DFT results

L12 ScAl3 (Pm-3m) | r²SCAN, at 300 K with vibrations | cell volume per atom: 17.3 Å3/atom
paramelaconite (Cu4O3) | r²SCAN+rVV10 | cell volume per atom: 11.7 Å3/atom [lab value: volume = 12.09 Å³/atom (diffraction)]
WB4 (P63/mmc) | HSE06 hybrid DFT | cell volume per atom: 8.2 Å3/atom
monoclinic lanthanum phosphate | r²SCANh | cell volume per atom: 12.8 Å3/atom [lab value: volume = 12.79 Å³/atom (diffraction)]
fluorite cadmium fluoride | SCAN | cell volume per atom: 13.0 Å3/atom [lab value: volume = 13.03 Å³/atom (diffraction)]
NaAlGe (P4/nmm) | r2SCAN meta-GGA | cell volume per atom: 21.1 Å3/atom [lab value: volume = 21.46 Å³/atom (diffraction)]
α-ThSi2-type lanthanum disilicide | DFT-LDA | cell volume per atom: 20.6 Å3/atom
full-Heusler Ni2TiSn | r²SCAN+D3 | cell volume per atom: 13.7 Å3/atom [lab value: volume = 14.11 Å³/atom (diffraction)]
Mn2ZnAs2 (#164) | DFT (PBEsol) | cell volume per atom: 16.7 Å3/atom [lab value: volume = 19.13 Å³/atom (diffraction)]
CaB3O3(OH)5·4H2O (#14) | HSEsol | cell volume per atom: 8.1 Å3/atom
ScCu2 (#139) | DFT (PBE) | cell volume per atom: 15.3 Å3/atom
Zr2Co (I4/mcm) | r²SCANh | cell volume per atom: 19.1 Å3/atom [lab value: volume = 18.62 Å³/atom (diffraction)]
cesium manganese bromide (#194) | HSE06 hybrid DFT | cell volume per atom: 34.6 Å3/atom [lab value: volume = 32.76 Å³/atom (diffraction)]
dicalcium magnesium disilicate (#113) | revPBE | cell volume per atom: 13.5 Å3/atom [lab value: volume = 12.81 Å³/atom (300 K, diffraction)]
Re4Si7 (#8) | r²SCAN+D3 | cell volume per atom: 13.5 Å3/atom
ZrTe3O8 (#206) | B3LYP | cell volume per atom: 16.5 Å3/atom [lab value: volume = 15.06 Å³/atom (293 K, diffraction)]
alpha-magnesium | r²SCAN+D3 | cell volume per atom: 22.0 Å3/atom [lab value: volume = 23.24 Å³/atom (diffraction)]
CuHg(SeO3)2 (#14) | revPBE+D3 | cell volume per atom: 14.8 Å3/atom [lab value: volume = 14.51 Å³/atom (293 K, diffraction)]
YNiGe3 (Cmmm) | vdW-DF2 | cell volume per atom: 20.2 Å3/atom
neodymium(III) telluride (#62) | revTPSS | cell volume per atom: 32.1 Å3/atom [lab value: volume = 31.72 Å³/atom (153 K, diffraction)]
Na2Te (Fm-3m) | vdW-DF-cx | cell volume per atom: 32.7 Å3/atom [lab value: volume = 32.60 Å³/atom (diffraction)]
cesium silver antimony chloride double perovskite (#225) | r²SCAN+D4 | cell volume per atom: 30.3 Å3/atom [lab value: volume = 30.32 Å³/atom (213 K, diffraction)]
L21 Co2FeGe | DFT-LDA | cell volume per atom: 10.8 Å3/atom
cesium arsenide (#185) | PBE0 | cell volume per atom: 48.7 Å3/atom [lab value: volume = 46.77 Å³/atom (293 K, diffraction)]
Li2In2GeSe6 (#9) | HSEsol | cell volume per atom: 25.5 Å3/atom [lab value: volume = 25.68 Å³/atom (296 K, diffraction)]
HoIr (#221) | r²SCANh | cell volume per atom: 19.4 Å3/atom [lab value: volume = 19.36 Å³/atom (diffraction)]
B2 NiGa (#221) | optB86b-vdW | cell volume per atom: 12.2 Å3/atom [lab value: volume = 12.02 Å³/atom (diffraction)]
Ba2GdInSe5 (Cmc21) | LAK | cell volume per atom: 31.9 Å3/atom [lab value: volume = 29.57 Å³/atom (153 K, diffraction)]
Ag8SiS6 (#33) | BEEF-vdW (remark: it relaxed far from the starting structure) | cell volume per atom: 21.2 Å3/atom [lab value: volume = 19.59 Å³/atom (diffraction)]
orthorhombic dimolybdenum carbide | MS2 | cell volume per atom: 12.3 Å3/atom
Ba3MgNb2O9 (P-3m1) | r²SCAN+D4 | cell volume per atom: 13.6 Å3/atom [lab value: volume = 13.65 Å³/atom (diffraction)]
α-antimony telluride | HSEsol | cell volume per atom: 31.8 Å3/atom [lab value: volume = 31.24 Å³/atom (diffraction)]